{"formula": "orthorhombic MoPO4", "sg": "Imma", "xc": "r2SCAN+U", "largest atomic moment [μB]": 1.78, "magnetisation [T]": 0.00, "lead of parallel spins over the best other order [meV per magnetic atom]": -40}
{"formula": "triclinic Cu5RuO4 (copper ruthenium oxide)", "sg": "P-1", "xc": "DFT (r2SCAN)", "remark": "the magnetic order is undecided", "largest atomic moment [μB]": 1.04, "magnetisation [T]": 0.00, "size of the spin polarisation at Fermi level [%]": 0.00, "lead of parallel spins over the best other order [meV per magnetic atom]": -49}
{"formula": "tetragonal ThCo2Si2 (thorium cobalt silicide)", "sg": "I4/mmm", "xc": "DFT (r2SCAN)", "largest atomic moment [μB]": 0.82, "magnetisation [T]": 0.21, "size of the spin polarisation at Fermi level [%]": 13, "lead of parallel spins over the best other order [meV per magnetic atom]": 7}
{"formula": "triclinic NiTiMoO6 (nickel titanium molybdenum oxide)", "sg": "P-1", "xc": "r2SCAN+U", "largest atomic moment [μB]": 1.68, "magnetisation [T]": 0.00, "lead of parallel spins over the best other order [meV per magnetic atom]": -2}
{"formula": "tetragonal Fe6AlGe (iron aluminum germanide)", "sg": "P4/mmm", "xc": "DFT (r2SCAN)", "largest atomic moment [μB]": 2.65, "magnetisation [T]": 1.77, "size of the spin polarisation at Fermi level [%]": 26, "lead of parallel spins over the best other order [meV per magnetic atom]": 115}
{"formula": "TiV6CrRu8", "sg": "Pm-3m", "xc": "DFT (r2SCAN)", "largest atomic moment [μB]": 2.81, "magnetisation [T]": 0.36, "size of the spin polarisation at Fermi level [%]": 62, "lead of parallel spins over the best other order [meV per magnetic atom]": 19}
{"formula": "Li2VO2", "sg": "P-3m1", "xc": "r2SCAN+U", "largest atomic moment [μB]": 2.23, "magnetisation [T]": 0.00, "lead of parallel spins over the best other order [meV per magnetic atom]": -164}
{"formula": "tetragonal copper(I) ferrite", "sg": "P42/mmc", "measured": "CuFeO2 (delafosite, R-3m): ordered moment 4.4 μB (for Fe); CuFeO2 (delafossite, rhombohedral, R-3m): saturation moment per atom 1.25 μB (powder, in a saturating field, 8 K, pulsed-field magnetization)", "xc": "hybrid DFT (HSE06)", "largest atomic moment [μB]": 3.76, "magnetisation [T]": 0.00, "lead of parallel spins over the best other order [meV per magnetic atom]": -229}